Zn2Be4SeS5 (space group P1); HSE06; calculated band-gap energy 3.89 eV
Zn2InGaO5 (space group R3m); r2SCANh; calculated band-gap energy 2.58 eV [expt.: Zn2InGaO5 (P63/mmc): band gap 3.16 eV (powder, diffuse reflectance)]
Mn6In2O9 (space group P-31m); r2SCAN; calculated band-gap energy 0.89 eV
Li2HgSiC2 (space group I-42d); DD-r2SCANH with spin-orbit coupling; calculated band-gap energy 1.99 eV